[PBE] rocksalt magnesium monoxide, -1.5% uniaxial strain along [111]: V/N = 9.5 Å^3/atom [lab value: unstrained MgO (Fm-3m): volume = 9.33 Å³/atom (diffraction)]
[RPBE+D3] zincblende aluminum monophosphide, at 1.5 GPa (remark: without LO-TO splitting): highest phonon wavenumber at q = 0 (without LO–TO splitting) = 443 cm-1 [lab value: AlP (F-43m) at ambient pressure: zone-centre TO phonon = 54.6 meV (300 K)]
[PBEsol+D3] GeSiO4 [Cmmm], at 3 GPa: calculated lowest direct band-gap energy E_dir = 2.833 eV
[r²SCAN+D3(BJ)] HgSnSeTe [P-6m2]: formation energy per atom = -0.04 eV/atom